Simulation summary

Calculations on Na₂ZnSnSe₄ in No. 121 (P = 2 GPa) with DFT (PBEsol) yield a cell volume per atom of 22.1 Å3/atom.

Calculations on carbon dioxide (CO₂) in No. 166 (P = 0.5 GPa) with HSE06+D3 yield a cell volume per atom of 14.5 Å3/atom. In experiments on CO2 (Pa-3) at ambient pressure, the volume is 14.82 Å³/atom (150 K, diffraction).

Calculations on LiNGeO in No. 148 with DFT (PBEsol) yield a cell volume per atom of 13.2 Å3/atom.

With PET-OMat-S (machine-learned potential), we obtain for HfTi2Si3 in C2/c a cell volume per atom of 15.8 Å3/atom.

With DFT (LDA), we obtain for As4GeS8 in F-43m (at 3 GPa) a cell volume per atom of 20.7 Å3/atom.

Calculations on HfOI₂ in No. 160 with PET-OMAD-S+D3(BJ) (machine-learned potential) yield a cell volume per atom of 22.2 Å3/atom.

With PET-OMat-S (machine-learned potential), we obtain for Mo2IrAg2Pt3 in Pmm2 (-2% uniaxial strain along [001]) a cell volume per atom of 15.6 Å3/atom.

With PET-OMat-S (machine-learned potential), we obtain for RbTl2TaSe4 in I-42m a cell volume per atom of 34.7 Å3/atom.

Calculations on zirconium digermanide (ZrGe₂) in No. 180 with DFT (r2SCAN) yield a cell volume per atom of 18.1 Å3/atom. In experiments on ZrGe2 (Cmcm), the volume is 17.78 Å³/atom (diffraction).

With DFT (PBEsol), we obtain for CoNiAl₂ in No. 51 ((010) in-plane biaxial strain of +2%) a cell volume per atom of 11.8 Å3/atom.

With HSE06+D3, we obtain for C₁₄H₁₀N₄O₄ in No. 2 a cell volume per atom of 10.5 Å3/atom. When it is measured, the volume is 10.53 Å³/atom (298 K, diffraction).

With rev-vdW-DF2, we obtain for Ti₂Cl₃Br₃ in No. 38 a cell volume per atom of 25.9 Å3/atom.